GGA-PBEsol gives the (010) face of tantala (Ta2O5) (space group Cmmm) (slab thickness = 6.5 Å) an ionization energy of 5.65 eV. GGA-PBEsol predicts that the (110) face of ruthenium germanide (RuGe) (space group Pm-3m) (slab thickness = 10.6 Å) has a work function Φ of 4.93 eV. GGA-PBE gives neutral antisite palladium on the iron sublattice (Pd_{Fe}) in L10 iron palladium (space group P4/mmm) (Fe-rich chemical potentials, 32 atoms per supercell, biaxial ε_∥ = +1.2% in (001)) a ΔE_f of 0.00 eV. GGA-PBE predicts that the phenacite-type germanium(IV) nitride (0001) surface (slab thickness = 4.7 Å) has a nearest-neighbor distance averaged over all atoms of 1.816 Å, a geometric slab thickness excluding atomic radii of 3.849 Å and a shortest interatomic contact of 1.762 Å. GGA-PBEsol predicts that In4PAsSb2 (space group Pm) has a mean atomic volume of 30.5 A^3/atom. GGA-PBE predicts that a neutral H interstitial in Ag2CdO4 (space group I41/amd) (28-atom cell, from the pure elements) has a ΔE_f of -1.03 eV. r²SCAN gives neutral antisite aluminum on the ruthenium sublattice (Al_{Ru}) in intermetallic RuNiAl2 (space group P4/mmm) (32-atom supercell, elemental reference states) a ΔE_f of 1.43 eV. GGA-PBE gives the Ti5C2N3 (010) surface (space group Immm) (slab thickness = 4.3 Å) a density of electronic states g(E) within roughly 0.2 eV on either side of the Fermi level of 0.416 states/eV per atom. r²SCAN gives V substituting for Zn (next to 1 Se and 3 Te) in CdZnSeTe (space group P3m1) (1 in 8) (remark: doubtful: the moment doesn't fit the electron count, so bands are partly filled on this k-mesh) a total spin magnetic moment of the cell of 2.889 μ_B and a largest atomic spin magnetic moment of 2.417 μ_B. GGA-PBE predicts that CsRbSnBr6 (space group F-43m) has a formation energy of -1.34 eV atom⁻¹. GGA-PBE predicts that intermetallic La2Ni5Cu5 (space group Amm2) has a mean atomic volume of 15.1 A^3/atom. LDA predicts that NbMo3CN3 (space group P3m1) has a density of electronic states g(E) within roughly 0.4 eV on either side of the Fermi level of 0.374 states/eV per atom. GGA-PBEsol gives intermetallic AuAgIn (space group R3m) a density of electronic states g(E) within roughly 0.2 eV on either side of the Fermi level of 0.320 states/eV per atom and an average Fermi velocity of 9.813 10⁵ m/s. GGA-PBEsol gives an atomically thin sheet of titanium tin sulfide (TiSn2S6) an a-axis lattice constant of 3.552 Å, a unit-cell parameter b of 18.69 Å, a nearest-neighbor distance averaged over all atoms of 2.490 Å, a z_max − z_min of the atomic positions of 2.959 Å and a mean separation ⟨d⟩ between tin and its 6 closest neighbors of 2.554 Å. PBE+D3 predicts that the (111) face of germanium (Ge) (hydrogen-terminated film, 13.0 Å thick) has an ionization energy of 4.39 eV. GGA-PBE gives the (11-20) face of gallium aluminum oxide (GaAlO3) (space group R-3) (slab thickness = 4.9 Å) (remark: doubtful: it includes the strain energy of another functional's geometry) a surface energy σ of 1.66 J m⁻². r²SCAN gives neutral antisite carbon on the nitrogen sublattice (C_{N}) in CrMoCN (space group P-6m2) (supercell of 32 atoms) a density of electronic states g(E) within roughly 0.4 eV on either side of the Fermi level of 0.367 states/eV per atom. GGA-PBE gives the (110) surface of WGe2 (space group I4/mmm) (7.0 Å film) (remark: doubtful: it includes the strain energy of another functional's geometry) a surface energy σ of 1.60 J m⁻². GGA-PBE gives NbWMoC3 (space group Amm2) an a-axis lattice constant of 2.846 Å, a unit-cell parameter b of 2.959 Å, a c of 15.38 Å, a D_calc of 10.48 g cm⁻³, a nearest-neighbor distance averaged over all atoms of 2.203 Å and a shortest interatomic contact of 2.191 Å. PBE+D3(BJ) predicts that an atomically thin sheet of 2H-tin(IV) sulfide (space group P-3m1) (2-layer-thick film) has an E_vac − E_CBM of 5.24 eV. In experiments on SnS2 (P-3m1), the electron affinity is 4.2 eV. GGA-PBE predicts that cobalt nickel silicide (CoNiSi2) (space group Pmm2) has a formation energy of -0.46 eV atom⁻¹. PET-OMat-S (machine-learned potential) predicts that the (010) face of zirconium titanium vanadium nitride (Zr2Ti2VN5) (space group Immm) (slab thickness = 8.8 Å) (remark: not the ground state) has a surface energy σ of 1.09 J m⁻². r2SCAN+rVV10 gives SnGeSTe (space group R3m) an a-axis lattice constant of 4.123 Å and a c of 21.31 Å. PBE+D3(BJ) gives the hexagonal sodium antimonide (0001) surface (space group P6_3/mmc) (slab thickness = 9.5 Å) an ionization energy of 2.86 eV. Experiment gives Na3Sb (P63/mmc) an ionisation energy of 3.1 eV (film, photoelectric threshold energy, photoemission threshold). MACE-MPA-0 (machine-learned potential) gives TaPO5 (space group P4/nmm) a bulk modulus K of 121 GPa. vdW-DF-cx gives chromium silicon telluride (CrSiTe3) (space group R-3) (remark: doubtful: the result may have an error that comes from the set-up or the analysis) an orientationally averaged effective hole mass (harmonic average) of 0.904 m₀. HSE06 gives a copper substitutional on zinc (Cu_{Zn}) in CdZnSSe (space group P3m1) (1 out of 9) (remark: doubtful: the step to a band edge, which was taken from another method's bands, may not hold here) a theoretical width of the largest electronic gap close to E_F of 1.274 eV and a theoretical E_gap (HOMO-LUMO) of 0.146 eV. When Cd0.5Zn0.5S0.5Se0.5 (wurtzite, P63mc) is measured, the band gap is 2.45 eV (film, 300 K, optical transmission). MACE-MPA-0 (machine-learned potential) gives the (10-10) surface of SiGe (space group R-3m) (6.9 Å film, hydrogen-capped) an E_surf with the bulk solid and H2 molecules as reference states of 0.311 J m⁻². MACE-MPA-0 (machine-learned potential) gives intermetallic YLu3Hf8Zr4 (space group P-6m2) a θ_D from elastic constants of 225.3 K. GGA-PBE gives scandium gallium oxide (Sc3GaO6) (space group R3) a D_calc of 4.343 g cm⁻³, a nearest-neighbor distance averaged over all atoms of 2.029 Å, an a-axis lattice constant of 5.297 Å, a c of 14.19 Å, a mean separation ⟨d⟩ between scandium and its 6 closest neighbors of 2.141 Å and a mean separation ⟨d⟩ between gallium and its 6 closest neighbors of 2.058 Å. GGA-PBEsol gives In substituting for Zn (site 1 of 2) in MgCdZn2S4 (space group R3m) (1 in 8) an a-axis lattice constant of 3.963 Å, a c of 38.79 Å, an average distance from the dopant site to its 4 nearest neighbors of 2.567 Å and a volume change per atom of 2.749 %. GGA-PBEsol predicts that TaMnGe4 (space group C2/m) has a density of electronic states g(E) within roughly 0.2 eV on either side of the Fermi level of 0.396 states/eV per atom, a spin polarisation near the Fermi level of 10.29 % and a largest atomic spin magnetic moment of 1.353 μ_B.